First-principles data

formula & symmetry & system & theory & remark & result & measured \\
\hline
Ga7P4As3 & Cm & - & PET-OMAD-S (machine-learned potential) & - & bulk modulus 72 GPa & - \\
lithium hexafluorozirconate & P$\bar{3}$1m & (0001) biaxial strain, ε = +1% & PBEsol & - & volume 11.2 Å³/atom & unstrained Li2ZrF6 (P-31m): volume 11.12 Å³/atom (diffraction) \\
Li$_{2}$PbSn & P4/mmm & [110] axis strained uniaxially by +3% & PBE & - & volume 21.9 Å³/atom & - \\
ordered Sc$_{0.8}$Ga$_{0.2}$N & I4/mmm & at the lattice parameters of Sc$_{4}$InN$_{5}$ & PET-MAD-S 1.6+D3(BJ) (machine-learned potential) & without LO-TO splitting & top optical phonon 657 cm-1 & - \\
lithium nitride hydride & I4$_{1}$/a & - & r2SCAN+D4 & without LO-TO splitting & top optical phonon 907 cm-1 & highest zone-centre phonon 775 cm⁻¹ (powder, Raman spectroscopy) \\
L12 MnNi$_{3}$ & - & - & PBE & - & density of states within about 0.2 eV of the Fermi level 1.006 states/eV per atom; mean Fermi velocity 2.403 10⁵ m/s; spin polarisation near the Fermi level 5.13 %; largest spin moment on one atom 3.131 μB & ordered moment 3.5 μB (for Mn, roughly) \\
ordered Hf$_{0.5}$Zr$_{0.5}$N & P3m1 & - & PBE & - & volume 11.9 Å³/atom & - \\
MoO$_{9}$W$_{2}$ & Cmmm & strained +1.12% in shear between [010] and [100] & PBE0@PBE & - & theoretical smallest direct gap 3.184 eV & - \\
ordered Sn$_{0.5}$Ge$_{0.5}$Se$_{2}$ & - & sheet, -2.4% in-plane biaxial strain & PBE & without LO-TO splitting & top optical phonon 283 cm-1 & - \\
Rh & Fm-3m & - & rSCAN & - & density of states within about 0.2 eV of the Fermi level 1.259 states/eV per atom; mean Fermi velocity 6.324 10⁵ m/s; shear modulus (Hill average) 161.4 GPa; Young's modulus (Hill average) 406.9 GPa; elastic constant C11 444.9 GPa; elastic constant C12 202.2 GPa & shear modulus 149 GPa, Young's modulus 379 GPa (fcc, 293 K), C11 413 GPa (single crystal), C12 194 GPa (fcc, 300 K) \\
Se$_{2}$TeV$_{2}$ & R3m & - & LAK & - & net moment 0.81 μB/atom & - \\
ordered Hf$_{0.5}$Ti$_{0.5}$O$_{2}$ & Pmmm & (001) biaxial strain, ε = -1% & PBE & - & theoretical smallest direct gap 1.899 eV & - \\
AgAu$_{3}$Cd$_{3}$Co & P4mm & - & PET-OMat-S (machine-learned potential) & without LO-TO splitting & top optical phonon 157 cm-1 & - \\
zinc-blende ZnTe & - & - & PBEsol & - & volume 27.9 Å³/atom & volume 28.22 Å³/atom (diffraction) \\
cubic perovskite SRO & - & - & PET-OMat-S (machine-learned potential) & - & volume 12.5 Å³/atom & SrRuO3 (Pnma): volume 12.08 Å³/atom (diffraction) \\
ordered In$_{0.5}$Ga$_{0.25}$Al$_{0.25}$N & P$\bar{4}$m2 & - & PBEsol & - & lowest optical phonon at the zone centre (negative if imaginary) 96.25 cm⁻¹ & - \\